Calculated properties

With DFT-LDA, we obtain for ordered Sn0.25Si0.75 [P-4m2, #115] a cell volume per atom of 22.9 Å^3/atom.
Calculations on epsilon-InSe with PBE+D3(BJ) yield a theoretical density of 5.543 g/cm^3, a mean NN distance of 2.655 Å, a unit-cell edge length a of 4.024 Å, a lattice parameter c of 16.56 Å and a shortest interatomic distance involving In of 2.655 Å. As measured, it has a = 4.005, c = 16.64 Å (X-ray diffraction). As measured, InSe (phase not stated) has a density of 5.55 g/cm³.
Calculations on Ru2PbSrO6 [Amm2, #38] (+0.8% isotropic strain within the (001) plane) with DFT (PBEsol) yield a unit-cell edge length a of 7.457 Å, a length of lattice vector b of 3.243 Å, a lattice parameter c of 9.996 Å, a theoretical density of 8.147 g/cm^3, a mean NN distance of 2.094 Å and a minimum first-shell distance around Ru of 1.939 Å.
With PET-OMAD-S (machine-learned potential), we obtain for ZrTaW2N4 [R-3m] a formation energy per atom of -0.75 eV atom⁻¹.
Calculations on AuBa2SbS4 [Pmmm, #47] (pressure: 0.5 GPa) with DFT (PBEsol) yield a distance from Ba to its farthest first-shell neighbor of 3.355 Å and a dilatation ΔV/V of -1.383 %.
Calculations on Fe2Co2PtNi [P4mm] (+2.4% biaxial strain in the (001) plane) with SevenNet-0 (machine-learned potential) yield a cell volume per atom of 12.2 Å^3/atom.
Calculations on MgCo [P-6m2, #187] with SCAN yield a net spin moment of 0.88 μ_B/atom.
With vdW-DF-C09, we obtain for ordered Mg0.25Zn0.75O [P3m1, #156] (-0.75% isotropic strain within the (10-10) plane) an electron effective mass of 0.20 m0.
Calculations on ordered MgS0.75Te0.25 [P3m1, #156] with DFT (PBEsol) (remark: doubtful) yield a low-frequency dielectric constant of 7.4.
Calculations on MgS2 [R-3m, #166] (+4.5% [0001]/[1-100] shear strain) with DFT (PBEsol) (remark: doubtful) yield a low-frequency dielectric constant of 9.2.
Calculations on ordered Hf0.75Zr0.25C [Pm-3m, #221] (at the lattice parameters of Hf3TaC4) with DFT (PBEsol) yield a mean NN distance of 2.279 Å and a mean Zr-site bond distance (CN = 6) of 2.279 Å.
Calculations on AlGa2LuS6 [R3, #146] ((0001) plane strained biaxially by +4.5%, remaining dimensions unchanged) with rev-vdW-DF2 yield an electron effective mass of 0.15 m0.